Computed values

Formula  Symmetry  System  Theory  Remark  Result  measured
Rb2PdPtO4  Amm2  +2.4% equibiaxial strain in (100)  OFR2  -  DOS near E_F (about ±0.2 eV) 0.796 states/eV per atom  -
Sc4PtAg3  P4/mmm  -  MS-B86bl  -  volume per atom 19.5 Å3/atom  -
Zr4FeNiBi2  Pm  -  r2SCAN  -  d_avg (Bi site to first-shell neighbours) 2.937 Å  -
WGe2  Pnma  -  SCAN  -  DOS near E_F (about ±0.4 eV) 0.122 states/eV per atom  -
Au2Cu7Sn3  P3m1  on the lattice of Ni2Cu7Sn3  TM  -  DOS near E_F (about ±0.4 eV) 0.204 states/eV per atom  -
Al6Te2Se3S  P3m1  -  B1WC  -  calculated minimum vertical band gap 2.199 eV  -
MgIr2Se6  Cmmm  -  LDA  doubtful: it includes the strain energy of another functional's geometry  ΔH_f -0.20 eV atom⁻¹  -
cubic barium disilicide  -  at 3 gigapascals  HSE03  -  calculated minimum vertical band gap 0.226 eV  BaSi2 (Pnma): smallest direct gap 1.39 eV (film, 500 nm, 295 K, direct absorption edge from photocurrent spectrum)